Simulation summary

Q: What does DFT-PBEsol give for CuTlSe2 (I-42d, #122)?
A: The theoretical band gap Eg is 0.00 eV.

Task: estimate the DFT (r2SCAN) result for KYSTe (R3m, #160).
Answer: theoretical direct band gap 2.515 eV

Q: What does MACE-MPA-0 (machine-learned potential) give for W5Pt (Cmmm) (remark: without LO-TO splitting)?
A: The highest-frequency Γ mode without LO–TO splitting is 149 1/cm.

Task: estimate the DFT-PBEsol result for NaSnH (Ama2, #40).
Answer: lowest q = 0 optical phonon frequency ν_opt (minus sign if imaginary) 42.38 1/cm

Task: estimate the PET-OMat-S (machine-learned potential) result for CsKAuP (P21/m, #11).
Answer: θD from the mean sound velocity 90.40 K

Q: What does MS1 give for Ru2IrNi (Pmm2, #25) (remark: doubtful: it includes the strain energy of another functional's geometry)?
A: The E_form is 0.07 eV/atom.

Task: estimate the vdW-DF3-opt1 result for Rh2CuAl3 (P4/mmm, #123).
Answer: D(E) averaged from about 0.2 eV below to about 0.2 eV above EF 0.233 states/eV per atom

Task: estimate the HSE06+D3(BJ) result for WTi2S2Se4 (Cm, #8).
Answer: mean atomic volume 19.0 Å^3/atom

Q: What does SevenNet-0 (machine-learned potential) give for RbInO2 (R-3m, #166) (-1.5% [0001] uniaxial strain)?
A: The energy difference ΔE with respect to the unstrained lattice is 1.513 meV/atom and the uniaxial tensile stress (negative in compression) is -1.991 GPa.

Q: What does PBEsol+DMFT give for LiNbO3-type MgTiO3 (R3c)?
A: The maximum dynamically screened moment of a d shell in the paramagnetic state is 0.000 μB and the maximum equal-time d-shell moment is 1.169 μB.

Q: What does DFT (r2SCAN) give for Nb2Pt (I4/mcm, #140)?
A: The mean atomic volume is 17.7 Å^3/atom.

Task: estimate the WC result for LaFe2Ge2 (I4/mmm, #139).
Answer: D(E) averaged from about 0.2 eV below to about 0.2 eV above EF 0.789 states/eV per atom

Q: What does hybrid DFT (HSE06) give for Sn3S (R-3c, #167)?
A: The D(E) averaged from about 0.2 eV below to about 0.2 eV above EF is 0.444 states/eV per atom.

Q: What does PBEsol+DMFT give for Mo2N (P63/mmc)?
A: The maximum dynamically screened moment of a d shell in the paramagnetic state is 0.075 μB, the maximum equal-time d-shell moment is 1.730 μB and the mass enhancement m*/m is 1.135.

When MgZnO2 (alloy, P63mc) is measured, the band gap is 4.5 eV (film).
Q: What does hybrid DFT (HSE06) give for MgZnO2 (P-6m2, #187) (+2.4% [1-100] uniaxial strain, lateral dimensions fixed)?
A: The theoretical direct band gap is 3.671 eV.

Task: estimate the r2SCAN+SOC result for Ag2AcScSe4 (P2/m, #10).
Answer: electron effective mass m* 0.64 mₑ

Q: What does DD-r2SCANH give for MgZnSSe (P63mc, #186) (pressurized to 2 GPa)?
A: The theoretical direct band gap is 3.827 eV.

Q: What does AK13 give for In2Al3As2Sb3 (Imm2)?
A: The theoretical band gap Eg is 1.42 eV.

Task: estimate the DFT-PBEsol result for BaAs2Sb (C2/m, #12).
Answer: E_form -0.57 eV/atom

Q: What does DFT (LDA) give for Mg3BN3 (P63/mmc) (-2% biaxial strain in the (0001) plane)?
A: The theoretical direct band gap is 1.628 eV.

Task: estimate the r2SCAN-L result for MoRu2Zn (Fm-3m, #225) (pressurized to 10 GPa).
Answer: mean atomic volume 13.7 Å^3/atom

Q: What does DFT-PBEsol give for LiIrSe2 (P-3m1, #164)?
A: The lowest q = 0 optical phonon frequency ν_opt (minus sign if imaginary) is 185.6 1/cm.

Task: estimate the rVV10 result for Te4AsP3Se2 (Cm, #8).
Answer: highest zone-center phonon frequency of the computed cell 281.4 1/cm

Q: What does DFT (r2SCAN) give for Sc2HfN2 (Immm, #71)?
A: The E_form is -1.68 eV/atom.

Q: What does DFT (r2SCAN) give for Mg3SSe2 (Immm, #71) (-2% (001) biaxial strain)?
A: The lowest q = 0 optical phonon frequency ν_opt (minus sign if imaginary) is 113.4 1/cm, the isotropic average of the lattice thermal conductivity tensor at 300 K is 8.069 W/(m K) and the average lattice thermal conductivity of the isotopically pure crystal at 300 K is 8.276 W/(m K).

Task: estimate the DFT-PBEsol result for SrCaGe (F-43m) (on the lattice of SrCaSi).
Answer: theoretical band gap Eg 0.36 eV

Task: estimate the r2SCAN+SOC result for BaPdAlGa (R3m, #160).
Answer: mean atomic volume 25.4 Å^3/atom

Task: estimate the DFT-PBEsol result for CsRbSn2O3 (R-3m, #166) (-1.6% (10-10) biaxial strain).
Answer: theoretical band gap Eg 0.88 eV

Q: What does vdW-DF-cx give for CuInCl4 (I-4, #82)?
A: The C33 is 20.02 GPa, the C44 is 9.45 GPa, the Poisson's ratio from the Hill-averaged bulk and shear moduli is 0.286, the polycrystalline longitudinal elastic wave velocity vl is 2.456 km s⁻¹, the polycrystalline transverse sound velocity is 1.343 km s⁻¹ and the θD from the mean sound velocity is 151.9 K.

Task: estimate the DD-RSH-CAM result for K2CaIBr3 (Cm, #8) (+3% [010] uniaxial strain, lateral dimensions fixed).
Answer: theoretical band gap Eg 6.22 eV

Q: What does hybrid DFT (HSE06) give for GaAl3Bi4 (P-4m2, #115) (constrained to the GaAl3Sb4 lattice)?
A: The theoretical direct band gap is 0.444 eV.

Q: What does DFT (r2SCAN) give for Ca3MgPSbI2 (Pm, #6) (remark: doubtful)?
A: The ε∞ (isotropic average) is 5.818 and the orientationally averaged refractive index in the long-wavelength limit is 2.412.